At the PET-MAD-S 1.6 (machine-learned potential) level, NiAl₂ in P3̄m1 (under uniaxial strain of -2.4% in the [0001] direction, other dimensions fixed) shows an energy relative to the unstrained structure of 7.692 meV/atom and a σ_uniaxial (tensile > 0) of -7.768 GPa. According to DFT (LDA), Sr₂CrHfO₆ in Fm3̄m has an electronic density of states near the Fermi level (within about 0.2 eV) of 0.385 states/eV per atom, a DOS spin polarization near EF of 100 % and a largest atomic spin magnetic moment of 1.831 μB. According to DFT (r2SCAN), fcc ruthenium has a single-crystal elastic constant C44 of 266.6 GPa, a Poisson's ratio from the Hill-averaged bulk and shear moduli of 0.249, a vL (polycrystal) of 6.990 km s⁻¹, a transverse wave speed cT in a polycrystalline solid of 4.039 km s⁻¹ and a θD from elastic constants of 559.2 K. In experiments on Ru (P63/mmc), the longitudinal speed of sound is 6.78 km/s (single crystal, 295 K) and the transverse speed of sound is 3.93 km/s (single crystal, 295 K). In experiments on Ru (hcp, P63/mmc), the Poisson's ratio is 0.25 (298 K, annealed). In experiments on Ru (hexagonal, P63/mmc), the Debye temperature is 600 K. At the DFT (PBEsol) level, IrNiSi₂ in P4mm shows a formation enthalpy of -0.6 eV atom⁻¹. At the PET-OMat-S (machine-learned potential) level, ordered AlAs₀.₇₅Sb₀.₂₅ in Pmm2 (constrained to the Ga₄As₃Sb lattice) shows a bulk elastic modulus of 59 GPa. At the DFT (PBEsol) level, HfSi₅C₃Ge₃ in Pm shows a formation enthalpy of 0.2 eV atom⁻¹. According to DFT (LDA), ordered Ga₀.₂₅Al₀.₇₅N in P3m1 has a calculated band-gap energy of 3.5 eV. When Ga0.25Al0.75N (alloy, wurtzite, P63mc) is measured, the band gap is 5.25 eV (film, 300 K, deep-UV photoluminescence). At the CHGNet 0.3.0 (machine-learned potential) level, B1 indium nitride (constrained to the ScN lattice) shows a G_Hill of 62.15 GPa, an isotropic Young's modulus in the Voigt–Reuss–Hill (VRH) scheme of 175.4 GPa, a single-crystal elastic constant C11 of 459.2 GPa, a single-crystal elastic constant C12 of 265.1 GPa, a single-crystal elastic constant C44 of 45.76 GPa and a Poisson's ratio from the Hill-averaged bulk and shear moduli of 0.411. At the DFT (r2SCAN) level, Cd2SO in P4/mmm (+1% biaxial strain in the (110) plane) shows an atomic volume of 17 Å³/atom. At the SevenNet-0 (machine-learned potential) level, YSbTe₄ in P6̄m2 (at 4.5 gigapascals) shows an atomic volume of 31 Å³/atom. According to GW (G0W0 from PBE), ScCu2GaO4 in P-3m1 (+3% biaxial strain in the (0001) plane) has a calculated band-gap energy of 1.7 eV. According to DFT (PBEsol), La3RuAl2O9 in P4/mmm has an atomic volume of 11 Å³/atom. At the DFT (r2SCAN) level, PrLuAgZn in P4mm (remark: doubtful) shows an electronic density of states near the Fermi level (within about 0.2 eV) of 1.737 states/eV per atom, a DOS spin polarization near EF of 69.90 % and a largest atomic spin magnetic moment of 2.412 μB. According to MACE-MPA-0+D3(BJ) (machine-learned potential), zirconium silicate in F4̄3m has a bulk elastic modulus of 100 GPa. Experiment gives ZrSiO4 (zircon, I41/amd) a bulk modulus of 224.9 GPa (single crystal, 300 K, single-crystal X-ray diffraction in diamond-anvil cell). According to PET-OMat-S (machine-learned potential), Heusler TiCo₂Sn has a formation enthalpy of -0.4 eV atom⁻¹. As measured, it has a formation enthalpy of -154 kJ/mol (powder, 298 K, high-temperature direct synthesis calorimetry). At the DFT (PBEsol) level, Hg2ZnSe2Te in Immm shows a formation enthalpy of -0.1 eV atom⁻¹.